We ran HSE06 hybrid DFT on B$_{4}$Rh$_{2}$Ta [Immm] (under uniaxial strain of -0.75% in the [001] direction) and found that its computed energy band gap is 0.00 eV.

We ran HSE06 hybrid DFT on Cl$_{3}$I$_{3}$Lu$_{2}$ [P-6] (remark: doubtful: it includes the strain energy of another functional's geometry) and found that its formation energy from the elements is -1.93 eV/atom.

We ran HSE06 hybrid DFT on FeNaO$_{6}$Pb$_{2}$ [R3] and found that its formation energy from the elements is -0.99 eV/atom.

When SrSi2 [R-3m] is calculated with HSE06 hybrid DFT, the computed energy band gap is 0.00 eV. Experimentally, SrSi2 (P4132) has a band gap of 0.04 eV (infrared optical conductivity).

We ran r2SCAN meta-GGA on Ag$_{2}$HgSSnTe$_{3}$ [Cm] and found that its cell parameter a is 8.813 Å, its unit cell dimension b is 9.001 Å, its lattice parameter c is 7.682 Å, its volumetric mass density is 6.285 g cm⁻³, its mean nearest-neighbour distance is 2.630 Å and its β angle of the conventional unit cell is 124.6 deg.

When AsGaInSb [P3m1] is calculated with r2SCAN meta-GGA (remark: without LO-TO splitting), the top zone-centre optical mode is 250 cm⁻¹.

When GeSc$_{2}$Te [P6$_{3}$/mmc] is calculated with r²SCAN+SOC, the formation energy from the elements is -1.22 eV/atom.

When Sc2SnP [R-3m] is calculated with r2SCAN meta-GGA, the volumetric mass density is 4.583 g cm⁻³, the mean nearest-neighbour distance is 2.708 Å, the cell parameter a is 3.685 Å, the lattice parameter c is 22.15 Å and the mean P-site bond distance (CN = 6) is 2.585 Å.

When wurtzite beryllium oxide [P6$_{3}$mc] (+2% strain along the [11-20] axis, no transverse cell relaxation) is calculated with DD-r²SCANH, the computed energy band gap is 11.23 eV. In experiments on unstrained BeO (wurtzite, P63mc), the band gap is 10.6 eV.

We ran HSE06 hybrid DFT on Mg$_{2}$OTe$_{3}$Zn$_{2}$ [Cm] and found that its computed energy band gap is 0.72 eV.

We ran MS-B86bl on B$_{2}$FeMn [Amm2] and found that its magnetic moment per atom is 0.97 μB/atom. Experiment gives B2FeMn (alloy, Pnma) a saturation moment per atom of 0.6816 μB (magnetometry).

When F$_{6}$RbRhSr [P312] is calculated with DFT (PBEsol), the formation energy from the elements is -2.56 eV/atom.

When Nb$_{4}$V [R-3m] is calculated with HSEsol+SOC, the mean density of states in a window of roughly ±0.2 eV centred on E$_{F}$ is 1.265 states/eV per atom.

When MoPtW$_{2}$ [P4/mmm] is calculated with HSE06 hybrid DFT, the softest optical mode frequency at q = 0 (negative if unstable) is 127.5 cm⁻¹.

When Ag$_{2}$Al$_{3}$PdZr$_{3}$ [P-62m] is calculated with PBEsol+DMFT, the largest long-lived d-shell local moment in the paramagnetic state is 0.020 μB, the largest equal-time local magnetic moment of any d shell is 0.776 μB and the QP mass enhancement is 1.001.

When LuRu$_{3}$Ta$_{2}$ [P4/mmm] is calculated with PET-OMAD-S (machine-learned potential), the arithmetic mean of the Voigt and Reuss shear moduli is 77.62 GPa, the Young's modulus E in the Hill approximation is 203.5 GPa, the elastic stiffness coefficient c$_{11}$ is 335.1 GPa, the elastic stiffness coefficient c$_{12}$ is 127.6 GPa, the elastic stiffness coefficient c$_{13}$ is 118.6 GPa and the elastic stiffness coefficient c$_{33}$ is 237.3 GPa.

We ran DFT (PBEsol) on BeNaP [P6$_{3}$/mmc] and found that its formation energy from the elements is -0.45 eV/atom.

We ran r²SCAN+rVV10 on lead(II) oxide [I4/m] (under +2.4% shear between [100] and [001]) and found that its mean nearest-neighbour distance is 2.222 Å, its minimum distance from O to its nearest neighbors is 2.221 Å and its longest O–X distance (X = first-shell neighbor) is 2.233 Å.

When BaCaSr$_{4}$ [P4/mmm] is calculated with LDA (VWN), the mean density of states in a window of roughly ±0.2 eV centred on E$_{F}$ is 1.212 states/eV per atom.

When O$_{6}$Pb$_{2}$Ti [P-31m] is calculated with SevenNet-0 (machine-learned potential), the formation energy from the elements is -1.46 eV/atom.

When BaGa4Zn3 [P4/mmm] is calculated with vdW-DF-C09, the atomic volume is 19.8 Å³ per atom.

We ran r²SCAN+rVV10 on GaMnRh$_{2}$ [Fm-3m] (under uniaxial strain of +0.75% in the [001] direction) and found that its mean density of states in a window of roughly ±0.2 eV centred on E$_{F}$ is 0.588 states/eV per atom, its ⟨v$_{F}$⟩ is 3.108 10⁵ m/s, its spin polarization P close to the Fermi level is 64.50 %, its maximum spin magnetic moment on a single atom is 3.820 μB, its energy difference ΔE with respect to the unstrained lattice is 0.434 meV per atom and its uniaxial stress σ (positive in tension) is 1.383 GPa.

When CaMgIn [P4/nmm] is calculated with PET-OMAD-S (machine-learned potential), the softest optical mode frequency at q = 0 (negative if unstable) is 71.86 cm⁻¹.

We ran HSE06 hybrid DFT on germanium carbide [P4$_{2}$/mnm] and found that its computed energy band gap is 3.02 eV.

We ran DFT (PBEsol) on MgO$_{2}$Sr [P4/nmm] (remark: doubtful: two programs disagree under PBEsol) and found that its softest optical mode frequency at q = 0 (negative if unstable) is 53.90 cm⁻¹.

When Sc2NbAlC [P4/mmm] (on the lattice of Sc2ZrAlC) is calculated with HSE06 hybrid DFT, the computed energy band gap is 0.00 eV.

When lithium thiophosphate [I-42m] is calculated with r2SCAN meta-GGA, the formation energy from the elements is -1.09 eV/atom.

We ran SevenNet-0 (machine-learned potential) on ZrNbAlC [P-3m1] and found that its incompressibility is 130 GPa.

When O$_{8}$PtSSe [Cm] is calculated with r²SCAN+D3(BJ) (remark: doubtful: it relaxed to a cell whose proportions differ from the given one's by over 8%), the formation energy from the elements is -0.77 eV/atom.

We ran HSE06 hybrid DFT on HfZrZn2 [P4mm] and found that its atomic volume is 18.8 Å³ per atom.

We ran LDA+U on L21 Cu$_{2}$InSc and found that its softest optical mode frequency at q = 0 (negative if unstable) is 123.0 cm⁻¹.

We ran PET-OMat-S+D3(BJ) (machine-learned potential) on CdHg$_{3}$SeTe$_{3}$ [Amm2] (remark: without LO-TO splitting) and found that its top zone-centre optical mode is 160 cm⁻¹.